| formula | symmetry | case | functional | remark | calculated VBM–CBM gap [eV] | experimental value |
|---|---|---|---|---|---|---|
| chalcopyrite zinc silicon arsenide | I-42d | at 2 GPa | HSE06 | - | 1.75 | ZnSiAs2 (chalcopyrite, I-42d) at ambient pressure: band gap 1.7 eV (300 K, direct) |
| beta-silicon nitride | - | -2.25% uniaxial strain along [11-20] | HSE06 | - | 5.66 | unstrained Si3N4 (amorphous): band gap 5.0 eV (stoichiometric) |
| TaNa2FrO4 | I-42m | - | r2SCAN | - | 3.97 | - |
| GaHg2AgTe4 | I-42m | - | HSE06 | - | 0.56 | - |
| NaNCO | R3m | at 7.5 GPa | GW (G0W0@PBE) | - | 7.85 | - |
| PdY | Cmcm | on the lattice of YNi | HSE06 | doubtful: it relaxed to a cell whose proportions differ from the given one's by over 8% | 0.00 | - |
| AlCo3W2 | Cmmm | -2.4% biaxial strain in the (001) plane | HSE06 | - | 0.00 | - |
| BeCd3HgTe5 | P1 | - | HSE06 | - | 1.57 | - |
| SnGeAs2 | I-42d | on the lattice of ZnGeAs2 | HISS | - | 0.00 | - |
| CsLi2As | Pmmn | on the lattice of CsLi2Sb | mTASK | - | 3.32 | - |
| ZrGeO4 | I41/a | - | PBEsol | - | 3.91 | - |
| K2PbS2O8 | R-3m | - | r2SCAN+rVV10 | - | 5.17 | - |
| Zn6Cu2Ag2LuLa | Imm2 | +0.8% biaxial strain in the (010) plane | r2SCAN | - | 0.00 | - |
| Ca2SrO3 | P-3m1 | at 2 GPa | HSE06 | - | 4.95 | - |
| In2BaO4 | P2_1/m | - | HSE06 | - | 3.74 | In2BaO4 (monoclinic, P21/c): band gap 2.8 eV (powder, diffuse reflectance) |
| PdSe5 | P2/m | - | HSE06 | - | 0.00 | - |